Calculated properties

* Cs₂SnPbBr₆ [P4/mmm]: PBEsol volume 39.4 Å³/atom
* magnesium metagermanate [Cm]: PBE+D3(BJ) (remark: doubtful: the gap is so narrow that the bands may be inverted) hole mass (harmonic mean over directions) 4.180 m_e
* WNbO₄ [Cmmm]: PBE density of states within about 0.2 eV of the Fermi level 0.500 states/eV per atom
* Ge₅Si [P2₁], Mn at the Si position (Mn_Si), 1-in-4 replacement: PBEsol net spin moment of the cell 3 μB, largest spin moment on one atom 3.042 μB
* ordered Ge₀.₅Sn₀.₅O₂ [P2₁/c], (0 0 1) face, 7.7 Å thin film: HSE06@PBE calculated smallest direct gap 2.799 eV
* Al3N2As [Cm]: PBE density 3.708 g/cm³, mean distance to the nearest neighbour 2.007 Å, mean distance from As to its 4 nearest neighbours 2.433 Å
* ordered W₀.₅Mo₀.₅Se₂ [P3̄m1]: PBE+D3(BJ) calculated widest gap near the Fermi level 0.750 eV, calculated gap between filled and empty levels 0.750 eV [measured: W0.5Mo0.5Se2 (monolayer, P63/mmc): optical gap 1.65 eV (monolayer, 12 K, photoluminescence)]
* boron nitride, Ge at the B position (Ge_B) in a sheet, 1-in-16 replacement: HSE06@PBE (remark: doubtful) electron affinity 3.85 eV
* rutile-type zirconium dioxide, (1 0 0) face, 9.8 Å thin film: rigid-ion Morse (force field) surface energy 2.51 J/m2 [measured: ZrO2 (amorphous): mean surface energy 0.7 J/m² (surface enthalpy, derived from calorimetric data)]
* Ti₃Be [Immm]: PBE formation energy 0.02 eV/atom
* magnesium metasilicate [C2/m], (1 0 0) face, 6.3 Å thin film: HSE06@PBE calculated band gap 6.59 eV [measured: bulk MgSiO3 (enstatite, Pbca): band gap 8.8 eV (300 K, normal-incidence specular reflectance)]
* PbSnO2 [P4/nmm], sheet, 1 layer: LDA cleavage energy 0.41 J/m2
* GaAl₂Bi₃ [Imm2], (0 1 0) face, 13.5 Å thin film: SevenNet-l3i5 (machine-learned potential) surface energy 0.34 J/m2
* ordered Ta₀.₅Nb₀.₅P [Imm2], (1 0 0) face, 10.0 Å thin film: PET-OMat-S (machine-learned potential) surface energy 2.59 J/m2
* SiGe5N8 [I-4]: PBEsol density 5.426 g/cm³, mean distance to the nearest neighbour 1.807 Å, lattice constant a 6.773 Å, lattice constant c 6.715 Å, mean distance from Si to its 4 nearest neighbours 1.756 Å, mean distance from Ge to its 4 nearest neighbours 1.847 Å
* MgInAlO₄ [R3m]: PBE calculated widest gap near the Fermi level 2.688 eV, calculated gap between filled and empty levels 2.688 eV